tetragonal palladium monoselenide in P4₂/m, #84, -1.2% uniaxial deformation along [110] by DFT-PBEsol -> lattice constant c 6.938 Å, density 7.920 g/cm³, mean distance to the nearest neighbour 2.432 Å, shortest distance from Se to its first shell of neighbours 2.423 Å, longest distance from Se to its first shell of neighbours 2.453 Å, mean transverse strain 0.469 %; vs measured: unstrained PdSe (B34, P42/m): a = 6.73, c = 6.91 Å; unstrained PdSe (P42/m): density = 7.8 g/cm³
tetragonal CaCoO₂ in P4/mmm, #123, +2% uniaxial deformation along [100] by DFT-PBE -> lattice constant c 3.232 Å, density 4.608 g/cm³, mean distance to the nearest neighbour 2.047 Å, shortest distance from O to its first shell of neighbours 1.883 Å, longest distance from O to its first shell of neighbours 1.940 Å, mean transverse strain -0.662 %
R8 germanium, under biaxial strain of -2.25% in the (11-20) plane by DFT-PBEsol -> lattice constant c 5.728 Å, density 6.043 g/cm³, mean distance to the nearest neighbour 2.463 Å, shortest distance from Ge to its first shell of neighbours 2.456 Å, longest distance from Ge to its first shell of neighbours 2.520 Å, strain normal to the (11-20) plane 1.478 %; vs measured: unstrained Ge (α, Fd-3m): density = 5.32 g/cm³
Sr2MnFeO6 in P4/mmm, -0.8% biaxial strain in the (100) plane by DFT-PBEsol -> lattice constant c 3.753 Å, density 5.856 g/cm³, mean distance to the nearest neighbour 2.043 Å, shortest distance from Mn to its first shell of neighbours 1.876 Å, longest distance from Mn to its first shell of neighbours 1.902 Å, strain normal to the (100) plane 0.506 %
trigonal In₃GaAl₂N₆ in P3m1, #156, under biaxial strain of +1.5% in the (10-10) plane by DFT (r2SCAN) -> lattice constant c 16.62 Å, density 5.713 g/cm³, mean distance to the nearest neighbour 2.001 Å, shortest distance from Al to its first shell of neighbours 1.893 Å, longest distance from Al to its first shell of neighbours 2.017 Å, strain normal to the (10-10) plane -1.143 %
tetragonal ordered InP₀.₅As₀.₅ in P-4m2, #115, +3% uniaxial deformation along [100] by DFT-PBE -> lattice constant c 5.960 Å, density 4.943 g/cm³, mean distance to the nearest neighbour 2.617 Å, shortest distance from P to its first shell of neighbours 2.596 Å, longest distance from P to its first shell of neighbours 2.620 Å, mean transverse strain -0.821 %
rhombohedral indium(III) fluoride in R-3c, #167, at 10 gigapascals by DFT (r2SCAN) (remark: doubtful) -> lattice constant c 14.54 Å; vs measured: InF3 (R-3c) at ambient pressure: a = 5.41, c = 14.377 Å (diffraction)
moschelite (mercury(I) iodide) in I4/mmm, #139, +1.5% uniaxial deformation along [100] by r2SCAN+D3(BJ) -> lattice constant c 11.77 Å, density 7.570 g/cm³, mean distance to the nearest neighbour 2.696 Å, shortest distance from Hg to its first shell of neighbours 2.626 Å, longest distance from Hg to its first shell of neighbours 2.766 Å, mean transverse strain -0.700 %; vs measured: unstrained HgI (D3_1 type, I4/mmm): a = 4.93, c = 11.64 Å; unstrained HgI (moschelite, I4/mmm): density = 7.75 g/cm³ (X-ray density from cell)
tetragonal Rb₂CsScF₆ in I4/m, #87, under biaxial strain of -2.4% in the (110) plane by DFT (r2SCAN) -> lattice constant c 9.472 Å, density 3.843 g/cm³, mean distance to the nearest neighbour 2.245 Å, shortest distance from Rb to its first shell of neighbours 2.797 Å, longest distance from Rb to its first shell of neighbours 2.839 Å, strain normal to the (110) plane 2.595 %
tetragonal ordered Ba₀.₅Sr₀.₅RuO₃ in P4/mmm, #123, under biaxial strain of -0.5% in the (100) plane by DFT-PBEsol -> lattice constant c 7.860 Å, density 7.081 g/cm³, mean distance to the nearest neighbour 2.124 Å, shortest distance from Sr to its first shell of neighbours 2.723 Å, longest distance from Sr to its first shell of neighbours 2.794 Å, strain normal to the (100) plane 0.334 %
beta-trilithium nitride, under biaxial strain of +2.25% in the (10-10) plane by DFT (LDA) -> lattice constant c 6.298 Å, density 1.752 g/cm³, mean distance to the nearest neighbour 2.026 Å, shortest distance from Li to its first shell of neighbours 1.986 Å, longest distance from Li to its first shell of neighbours 2.316 Å, strain normal to the (10-10) plane -0.986 %; vs measured: unstrained Li3N (P6/mmm): density = 1.3 g/cm³; unstrained Li3N (P63/mmc): a = 3.552, c = 6.31 Å (experimental value quoted from Beister et al. 1988)
tetragonal SnSi₅ in I-4m2, #119, -1.2% uniaxial deformation along [100] by DFT-PBEsol -> lattice constant c 16.99 Å, density 3.261 g/cm³, mean distance to the nearest neighbour 2.397 Å, shortest distance from Sn to its first shell of neighbours 2.538 Å, longest distance from Sn to its first shell of neighbours 2.543 Å, mean transverse strain 0.267 %
trigonal Cs₄BiTaCl₁₂ in P-3m1, #164 by DFT-PBE (remark: doubtful) -> lattice constant c 13.19 Å
tetragonal Sn₃Se₂Te in I4/mmm, #139, under biaxial strain of +2% in the (100) plane by DFT-PBEsol -> lattice constant c 18.55 Å, density 6.211 g/cm³, mean distance to the nearest neighbour 3.009 Å, shortest distance from Se to its first shell of neighbours 2.992 Å, longest distance from Se to its first shell of neighbours 3.079 Å, strain normal to the (100) plane -1.647 %
tetragonal ordered ZnSe₀.₈Te₀.₂ in I-4m2, #119, under biaxial strain of +1% in the (100) plane by DFT-PBE -> lattice constant c 29.33 Å, density 5.104 g/cm³, mean distance to the nearest neighbour 2.518 Å, shortest distance from Te to its first shell of neighbours 2.636 Å, longest distance from Te to its first shell of neighbours 2.644 Å, strain normal to the (100) plane -0.666 %
tetragonal RbAgO in I4/mmm, #139, under biaxial strain of -1.5% in the (100) plane by DFT (r2SCAN) -> lattice constant c 5.714 Å, density 4.834 g/cm³, mean distance to the nearest neighbour 2.307 Å, shortest distance from O to its first shell of neighbours 2.049 Å, longest distance from O to its first shell of neighbours 2.050 Å, strain normal to the (100) plane 1.240 %; vs measured: unstrained RbAgO (I4/mmm): a = 10.025, c = 5.67 Å (diffraction)
KNbO3 in P4mm, +1.6% uniaxial strain along [100] by DFT-PBEsol -> lattice constant c 4.037 Å, density 4.633 g/cm³, mean distance to the nearest neighbour 2.105 Å, shortest distance from K to its first shell of neighbours 2.780 Å, longest distance from K to its first shell of neighbours 2.921 Å, mean transverse strain -0.402 %; vs measured: unstrained KNbO3 (distorted perovskite, Amm2): density = 4.62 g/cm³; unstrained KNbO3 (tetragonal, P4mm): a = 3.997, c = 4.064 Å (phase above 224 C)
Cd2Hg2S3Se in P3m1, +1% biaxial strain in the (10-10) plane by DFT-PBE -> lattice constant c 14.05 Å, density 6.017 g/cm³, mean distance to the nearest neighbour 2.600 Å, shortest distance from Hg to its first shell of neighbours 2.603 Å, longest distance from Hg to its first shell of neighbours 2.724 Å, strain normal to the (10-10) plane -1.075 %
hexagonal boron nitride, +2% uniaxial deformation along [11-20] by rev-vdW-DF2 -> lattice constant c 6.591 Å, density 2.254 g/cm³, mean distance to the nearest neighbour 1.450 Å, shortest distance from N to its first shell of neighbours 1.450 Å, longest distance from N to its first shell of neighbours 1.467 Å, mean transverse strain -0.175 %; vs measured: unstrained BN (graphite-like, P63/mmc): density = 2.25 g/cm³ (crystal specific gravity); unstrained BN (hexagonal, P63/mmc): a = 2.5, c = 6.65 Å
SnGe3 in P-4m2, +2% biaxial strain in the (100) plane by DFT-PBE -> lattice constant c 6.132 Å, density 5.037 g/cm³, mean distance to the nearest neighbour 2.588 Å, shortest distance from Sn to its first shell of neighbours 2.677 Å, longest distance from Sn to its first shell of neighbours 2.693 Å, strain normal to the (100) plane -0.986 %
2H-barium manganese trioxide in P6₃/mmc, #194, under biaxial strain of -1% in the (10-10) plane by DFT-PBEsol (remark: not the ground state) -> lattice constant c 4.804 Å, density 5.990 g/cm³, mean distance to the nearest neighbour 2.080 Å, shortest distance from Mn to its first shell of neighbours 1.896 Å, longest distance from Mn to its first shell of neighbours 1.897 Å, strain normal to the (10-10) plane 0.568 %; vs measured: unstrained BaMnO3 (P63/mmc): a = 5.7, c = 4.816 Å (295 K, powder X-ray diffraction); unstrained BaMnO3 (β, hexagonal, P63/mmc): density = 6.07 g/cm³ (pycnometry)
rhombohedral ordered Sn₀.₂₅Si₀.₂₅Ge₀.₅ in R3m, #160, under biaxial strain of +1% in the (10-10) plane by DFT-PBEsol -> lattice constant c 40.90 Å, density 4.829 g/cm³, mean distance to the nearest neighbour 2.486 Å, shortest distance from Ge to its first shell of neighbours 2.403 Å, longest distance from Ge to its first shell of neighbours 2.668 Å, strain normal to the (10-10) plane -0.631 %
trigonal MgZn₂O₃ in P3m1, #156, under biaxial strain of +3% in the (10-10) plane by DFT-PBEsol -> lattice constant c 15.98 Å, density 4.613 g/cm³, mean distance to the nearest neighbour 1.987 Å, shortest distance from O to its first shell of neighbours 1.972 Å, longest distance from O to its first shell of neighbours 2.011 Å, strain normal to the (10-10) plane -3.196 %
tetragonal Sr₄MoFe₃O₁₂ in P4/mmm, #123, -3% uniaxial deformation along [100] by DFT-PBEsol -> lattice constant c 7.805 Å, density 5.929 g/cm³, mean distance to the nearest neighbour 2.053 Å, shortest distance from Mo to its first shell of neighbours 1.899 Å, longest distance from Mo to its first shell of neighbours 1.919 Å, mean transverse strain 0.839 %